crystal & space group & system & theory & remark & result & measured \\
\hline
Cu₃Pt₂(10-11) slab & #166 & t_film = 6.9 Å & DFT-PBE & - & work function 4.97 eV & - \\
Ga₂AlLi₃S₆ & #5 & 2D form, 3L & PBE+D3 & - & electron affinity 4.59 eV & - \\
Ga5AlAs6 & P3m1 & neutral As-on-Ga antisite (site 5 of 5), 36-atom cell & HSE06@PBE & - & computed widest gap near the Fermi level 0.661 eV; computed gap between filled and empty levels 0.661 eV & - \\
TaNbC2 & P-6 & - & DFT (r2SCAN) & doubtful: the cell's symmetry or starting geometry may have kept it from a lower structure & lattice constant a 5.299 Å; lattice constant c 6.011 Å & - \\
MoRe3S4Te4 & R3m & neutral S vacancy (next to 3 Re), 24-atom cell, from the pure elements & DFT-PBEsol & - & formation energy 4.02 eV & - \\
indium(II) telluride & #187 & 2D form, 3L & HSE06+D3(BJ) & - & computed smallest direct gap 1.372 eV & InTe (P63/mmc): band gap = 1.8 eV (film, 2 layers, scanning tunnelling spectroscopy) \\
TiTaHf₂Si₈ & #6 & - & PET-MAD-S 1.6 (machine-learned potential) & - & bulk modulus 137 GPa & - \\
SbGaSe₂Te & #160 & 2D form, 2L & PBE+D3(BJ) & - & mean distance to the nearest neighbour 2.759 Å; height between the outermost atoms 16.08 Å; mean spacing of the layers 9.462 Å & - \\
monoclinic gallium sesquioxide(100) slab & - & t_film = 18.2 Å & DFT-PBE & - & surface energy 0.47 J/m2 & - \\
ordered Ge₀.₅Si₀.₅O₂(010) slab & #7 & t_film = 21.4 Å & DFT-PBE & - & electron affinity 5.19 eV & - \\
ordered SnS₀.₅Se₀.₅(11-20) slab & #166 & t_film = 4.1 Å & MACE-MPA-0 (machine-learned potential) & - & surface energy 0.08 J/m2 & - \\
LaLuO3 & Pnma & - & DFT-PBEsol & - & lattice constant a 5.981 Å; lattice constant b 8.329 Å; lattice constant c 5.784 Å; density 8.341 g/cm³; mean distance to the nearest neighbour 2.229 Å; shortest distance between two atoms 2.190 Å & - \\
Hg₂CdSeTe₂ & #156 & neutral vacancy on the Hg sublattice (next to 1 Se and 3 Te), cell size N_atoms = 24 & DFT-PBEsol & - & mean outward shift of the defect site's first shell of neighbours -0.293 Å; largest shift of a host atom 0.294 Å & - \\
ordered Mo₀.₅W₀.₅Se₂ & #164 & Sb at the Se position (site 2 of 4), site fraction 1/24 & DFT (LDA) & doubtful: it includes the strain energy of another functional's geometry & substitution energy 2.26 eV & - \\
ZrTaC2 & R-3m & (10-10) surface, 5.6 Å film & DFT-PBE & - & work function 4.09 eV & - \\
SnNaN(11-20) slab & #186 & t_film = 10.0 Å & r²SCAN+D3(BJ) & - & electron affinity 2.71 eV & - \\
NiCoHfSi₂ & #119 & neutral vacancy on the Hf sublattice, 25-atom supercell, elemental reference states & DFT (r2SCAN) & doubtful: it includes the strain energy of another functional's geometry & formation energy 4.38 eV & - \\
ordered HgSe₀.₅Te₀.₅ & #26 & - & DFT-PBEsol & - & volume 31.7 Å³/atom & - \\
TaTiSi₄ & #38 & neutral vacancy on the Si sublattice (site 4 of 4), cell size N_atoms = 30 & DFT-PBEsol & - & mean outward shift of the defect site's first shell of neighbours -0.039 Å; largest shift of a host atom 0.161 Å & - \\
CoCuAl & P3m1 & - & EAM (force field) & doubtful: it relaxed to a cell whose proportions differ from the given one's by over 8% & bulk modulus 83 GPa & - \\
HgCd₃S₃Se & #156 & neutral interstitial Se, cell size N_atoms = 32 & DFT (r2SCAN) & - & largest shift of a host atom 1.258 Å & - \\
MoW₃Se₄Te₂S₂ & #6 & - & PET-OMat-S+D3(BJ) (machine-learned potential) & - & volume 20.5 Å³/atom & - \\
B2 HgLi & - & - & MACE-MPA-0 (machine-learned potential) & - & longitudinal speed of sound in a polycrystal 2.386 km/s; transverse speed of sound in a polycrystal 1.389 km/s; elastic Debye temperature 173.5 K & - \\
Al₃In₂As₂Sb₃ & #8 & neutral Al-on-In antisite defect (next to 1 As and 3 Sb), 30-atom supercell, elemental reference states & MACE-MPA-0+D3(BJ) (machine-learned potential) & - & formation energy -0.19 eV & - \\